Calculated properties

HSE06 hybrid DFT run on Rb₂PdH₆ (space group #225) finished: lattice constant a = 8.580 Å, density = 2.980 g/cm³, mean distance to the nearest neighbour = 1.947 Å, shortest distance from Pd to its first shell of neighbours = 1.624 Å, longest distance from Pd to its first shell of neighbours = 1.624 Å
r2SCAN meta-GGA run on Cr₂B (space group #140), (001)-plane biaxial strain: -2% finished: lattice constant a = 5.006 Å, lattice constant c = 4.312 Å, density = 7.055 g/cm³, mean distance to the nearest neighbour = 2.157 Å, shortest distance from B to its first shell of neighbours = 2.156 Å, longest distance from B to its first shell of neighbours = 2.157 Å; vs observed: unstrained Cr2B (CuAl2 type, I4/mcm): density = 6.53 g/cm³ (theoretical (X-ray) density); unstrained Cr2B (I4/mcm): a = 5.185, c = 4.316 Å (diffraction)
r2SCAN meta-GGA run on Pt₂NiAl₃ (space group #115) finished: lattice constant a = 4.071 Å, lattice constant c = 5.957 Å, density = 8.913 g/cm³, mean distance to the nearest neighbour = 2.520 Å
r2SCAN meta-GGA run on Hf₃TiC₂S₂ (space group #164) finished: lattice constant a = 3.336 Å, lattice constant c = 23.62 Å, density = 9.793 g/cm³, mean distance to the nearest neighbour = 2.344 Å, shortest distance from Ti to its first shell of neighbours = 2.201 Å, longest distance from Ti to its first shell of neighbours = 2.201 Å
r2SCAN meta-GGA run on ZrTiPd₂Si₂ (space group #115), P4̄m2-type order, 100% pairs of dissimilar atoms finished: lattice constant a = 4.218 Å, lattice constant c = 5.970 Å, density = 6.380 g/cm³, mean distance to the nearest neighbour = 2.570 Å
r2SCAN meta-GGA run on Ti₂Mo₂C₃ (space group #166) finished: lattice constant a = 3.069 Å, lattice constant c = 29.52 Å, density = 6.697 g/cm³, mean distance to the nearest neighbour = 2.116 Å
r2SCAN meta-GGA run on NiPtAg₄Cu₁₀ (space group #6), uniaxial strain ε = -3% along [001] finished: lattice constant a = 4.607 Å, lattice constant b = 2.734 Å, lattice constant c = 16.63 Å, density = 10.49 g/cm³, mean distance to the nearest neighbour = 2.541 Å, shortest distance from Ag to its first shell of neighbours = 2.636 Å
r2SCAN meta-GGA run on Zr₂Cu₂GeSiSb₂ (space group #115) finished: lattice constant a = 3.836 Å, lattice constant c = 10.08 Å, density = 7.318 g/cm³, mean distance to the nearest neighbour = 2.715 Å
HSE06+D3 run on C₄F₆ (space group #166), (0001)-plane biaxial strain: +1% finished: lattice constant a = 7.830 Å, lattice constant c = 8.021 Å, density = 1.896 g/cm³, mean distance to the nearest neighbour = 1.312 Å, shortest distance from F to its first shell of neighbours = 1.342 Å, longest distance from F to its first shell of neighbours = 1.342 Å
r2SCAN meta-GGA run on Ta3Nb2Fe (space group Cmmm), spins ferromagnetic finished: lattice constant a = 4.548 Å, lattice constant b = 13.68 Å, lattice constant c = 3.256 Å, density = 12.86 g/cm³, mean distance to the nearest neighbour = 2.753 Å
r2SCAN meta-GGA run on C₄H₁₀Cl₂N₆O₄Zn (space group #14), at 8 GPa finished: lattice constant a = 7.793 Å, lattice constant b = 6.986 Å, lattice constant c = 10.86 Å, density = 2.506 g/cm³, mean distance to the nearest neighbour = 1.197 Å, shortest distance from H to its first shell of neighbours = 1.009 Å; vs observed: C4H10Cl2N6O4Zn (P21/c): a = 8.02, b = 7.26, c = 11.54 Å (X-ray diffraction, on the paper's own axes)
DFT (PBEsol) run on A-type Y2O3 (space group P-3m1) finished: lattice constant a = 3.637 Å, lattice constant c = 5.783 Å, density = 5.660 g/cm³, mean distance to the nearest neighbour = 2.257 Å; vs observed: Y2O3 (Ia-3): density = 5.05 g/cm³ (293 K)
r²SCAN+D3(BJ) run on HfSnSe₄ (space group #164), (0001)-plane biaxial strain: +1% finished: lattice constant a = 3.823 Å, lattice constant c = 12.38 Å, density = 6.500 g/cm³, mean distance to the nearest neighbour = 2.695 Å, shortest distance from Sn to its first shell of neighbours = 2.711 Å, longest distance from Sn to its first shell of neighbours = 2.711 Å
r2SCAN meta-GGA run on CoNi3SiGe (space group P-6m2) finished: lattice constant a = 3.923 Å, lattice constant c = 4.961 Å, density = 8.432 g/cm³, mean distance to the nearest neighbour = 2.319 Å
HSE06 hybrid DFT run on Ag₃VSSe₃ (space group #160) finished: lattice constant a = 8.635 Å, lattice constant c = 11.04 Å, density = 4.498 g/cm³, mean distance to the nearest neighbour = 2.372 Å
r2SCAN meta-GGA run on AuGe4 (space group Ccce), +1.2% biaxial strain in the (010) plane finished: lattice constant a = 6.027 Å, lattice constant b = 10.58 Å, lattice constant c = 6.038 Å, density = 8.407 g/cm³, mean distance to the nearest neighbour = 2.632 Å, shortest distance from Ge to its first shell of neighbours = 2.616 Å